First-principles data

Calculations on hexagonal TiCr2AlC2 (P63/mmc) with DFT-PBEsol yield an elastic constant C13 of 120.6 GPa, an elastic constant C33 of 380.8 GPa, an elastic constant C44 of 144.4 GPa, a largest spin moment on one atom of 0.590 μB, a Poisson's ratio (Hill average) of 0.197 and a longitudinal speed of sound in a polycrystal of 8.373 km/s.
With EAM (force field), we obtain for PtCo4Pd (P3m1) a volume of 13 Å³ per atom.
With optB88-vdW, we obtain for hexagonal ZnPbTi4N2 (P-6m2) a density of states within about 0.2 eV of the Fermi level of 0.620 states/eV per atom.
With DFT-r2SCAN, we obtain for monoclinic CsBi4Te6 (C2/m) (+2% biaxial strain in the (100) plane, other dimensions held) an energy relative to the unstrained cell of 5.629 meV/atom and a mean in-plane stress, positive in tension of 1.099 GPa.
Calculations on tetragonal Pt4NiAg (P4/mmm) (spins alternating (100) planes) with DFT-r2SCAN yield a density of states within about 0.4 eV of the Fermi level of 0.948 states/eV per atom, a largest spin moment on one atom of 0.997 μB and an energy relative to the ferromagnetic start of 79.70 meV per Ni atom.
Calculations on monoclinic CsKLiSb (P21/m) with DD-r2SCANH yield a computed band gap of 2.2 eV.
With DFT-r2SCAN, we obtain for hexagonal La2AsTe (P63/mmc) a volume of 32 Å³ per atom.
With PET-OMat-S (machine-learned potential), we obtain for tetragonal UCoSn5 (P4/mmm) a formation energy of -0.1 eV per atom.
With DFT (LDA), we obtain for monoclinic In3GaTe3Se (Cm) (+0.75% uniaxial strain along [010]) a density of states within about 0.2 eV of the Fermi level of 0.417 states/eV per atom.
With PET-MAD-S 1.6 (machine-learned potential), we obtain for In3Ga3Sb5As (Pm) a volume of 32 Å³ per atom.
With HSE12s, we obtain for cubic InS (Pm-3m) a computed band gap of 0.0 eV. Experiment gives InS (orthorhombic, Pnnm) a band gap of 2.07 eV (4.2 K).
With DFT-PBEsol, we obtain for hexagonal Co2Si (P63/mmc) a formation energy of -0.5 eV per atom. Experiment gives Co2Si (Co2Si type, orthorhombic, Pnma) a formation enthalpy of -27.6 kcal/mol.
Calculations on Ni7Pt2 (P-62m) with EAM (force field) yield a volume of 12 Å³ per atom.
Calculations on orthorhombic LaAuO2 (Pnnm) with MACE-MPA-0 (machine-learned potential) yield a bulk modulus of 72 GPa.
With DFT-HSE06, we obtain for Co3Ga (Cmcm) (spins ferromagnetic) (remark: doubtful: the cell isn't fully relaxed) a computed band gap of 0.0 eV.
With DFT-r2SCAN, we obtain for NbWGe2Si2 (C2/m) (+1.6% biaxial strain in the (001) plane) a lattice constant a of 8.906 Å, a lattice constant b of 3.352 Å, a lattice constant c of 6.565 Å, a density of 8.747 g/cm³, a mean distance to the nearest neighbour of 2.685 Å and a shortest distance from Nb to its first shell of neighbours of 2.730 Å.
Calculations on tetragonal ScPt6Ga (P4/mmm) with DFT-r2SCAN yield an elastic constant C33 of 311.0 GPa, an elastic constant C44 of 100.8 GPa, a Poisson's ratio (Hill average) of 0.340, a longitudinal speed of sound in a polycrystal of 4.410 km/s, a transverse speed of sound in a polycrystal of 2.172 km/s and an elastic Debye temperature of 292.1 K.
Calculations on tetragonal RhNiCu3Al5 (P4mm) with r2SCAN+rVV10 yield a density of states within about 0.2 eV of the Fermi level of 0.296 states/eV per atom.
With DFT-PBEsol, we obtain for tetragonal Sr2Mg5Si3 (P4mm) a formation energy of -0.3 eV per atom.
With SCAN0, we obtain for monoclinic MgGeO3 (P21/m) a computed band gap of 6.2 eV. In experiments on MgGeO3 (Pbca), the optical gap is 5.68 eV (polycrystal, 295 K, diffuse reflectance).
With DFT (LDA), we obtain for trigonal Sc2Ge2O5 (P-3m1) (remark: doubtful: the k-mesh, or the interpolation on it, may be too coarse) an onset of strong absorption (10 per μm) of 2.335 eV.
With r2SCAN-L, we obtain for tetragonal HfTa2N (P4/nmm) a formation energy of -0.9 eV per atom.
With MACE-MPA-0 (machine-learned potential), we obtain for CsK2AsO4 (I-42m) a formation energy of -1.8 eV per atom.
With HISS, we obtain for monoclinic Co2SiGe (P21) (on the lattice of Ru2SiGe) a density of states within about 0.2 eV of the Fermi level of 0.111 states/eV per atom.
With r2SCAN+rVV10, we obtain for hexagonal TiVS2Se2 (P-6m2) a density of states within about 0.2 eV of the Fermi level of 0.139 states/eV per atom, a spin polarisation near the Fermi level of 56.28 % and a largest spin moment on one atom of 1.193 μB.
With rev-vdW-DF2, we obtain for hexagonal RbHfBr3 (P63/mmc) a density of states within about 0.2 eV of the Fermi level of 0.508 states/eV per atom.
With rVV10, we obtain for C2H6N10S2 (P-1) a volume of 11 Å³ per atom.
With BLYP, we obtain for orthorhombic Fe3PdPtNi7 (Pmmm) (remark: doubtful: it includes the strain energy of another functional's geometry) a formation energy of -0.1 eV per atom.
With SCAN+rVV10, we obtain for Ca8CuNi3 (Pm) (remark: doubtful: it includes the strain energy of another functional's geometry) a formation energy of -0.1 eV per atom.
With DFT-PBEsol, we obtain for orthorhombic Hg3STe2 (Imm2) (on the lattice of Cd3STe2) a bulk modulus of 51 GPa.
With DFT-r2SCAN, we obtain for orthorhombic AgAu2Al3In (Amm2) a density of states within about 0.4 eV of the Fermi level of 0.355 states/eV per atom.
Calculations on tetragonal TaTiVMo5 (I4mm) with DFT-PBEsol yield a formation energy of -0.1 eV per atom.